As<sub>2</sub>PoTe<sub>2</sub> (C2/m)
functional: r2SCAN+rVV10
ΔH<sub>f</sub>: 0.0 eV/atom

Li<sub>3</sub>LuO<sub>3</sub> (R-3)
functional: HSEsol
ΔH<sub>f</sub>: -2.6 eV/atom

VMnFe<sub>4</sub>Si<sub>2</sub> (P4/mmm)
functional: r²SCAN
ΔH<sub>f</sub>: -0.3 eV/atom

CdZn<sub>2</sub>InTe<sub>4</sub> (R3m)
functional: r²SCAN
ΔH<sub>f</sub>: -0.5 eV/atom

Eu(OH)Cl (P63mc)
functional: r2SCAN+rVV10
ΔH<sub>f</sub>: -2.3 eV/atom

TiV2Cl6 (P-31c)
functional: r2SCAN+U+rVV10
ΔH<sub>f</sub>: -1.6 eV/atom

MnAs (P6/mmm)
functional: r²SCAN
ΔH<sub>f</sub>: -0.2 eV/atom
measured: MnAs (P63/mmc): formation enthalpy = -14 kcal/mol (298 K)

FeICl<sub>2</sub> (C2)
functional: GGA-PBE
ΔH<sub>f</sub>: -0.6 eV/atom

CoOF (Pca21)
functional: r2SCAN+rVV10
ΔH<sub>f</sub>: -1.7 eV/atom

RbBi<sub>2</sub>ClF<sub>6</sub> (P-3m1)
functional: HSE
ΔH<sub>f</sub>: -2.3 eV/atom

RbPuO4 (P4/mmm)
functional: r²SCAN
ΔH<sub>f</sub>: -2.4 eV/atom

ordered Na<sub>0.5</sub>Li<sub>0.5</sub>SrF<sub>3</sub> (P2<sub>1</sub>/c)
functional: r²SCAN
ΔH<sub>f</sub>: -3.7 eV/atom

manganese dichloride (MnCl<sub>2</sub>) (Pnnm)
functional: r2SCAN+U+rVV10
ΔH<sub>f</sub>: -1.6 eV/atom
measured: MnCl2 (R-3m): formation enthalpy = -481.4 kJ/mol (298 K, quoted from the National Bureau of Standards tables)

LiLuI4 (P2/c)
functional: r2SCAN+rVV10
ΔH<sub>f</sub>: -1.4 eV/atom

CaCr<sub>3</sub>O<sub>4</sub> (Pm-3n)
functional: r²SCAN
ΔH<sub>f</sub>: -2.3 eV/atom

EuMgHF3 (Cmc21)
functional: r²SCAN
ΔH<sub>f</sub>: -3.1 eV/atom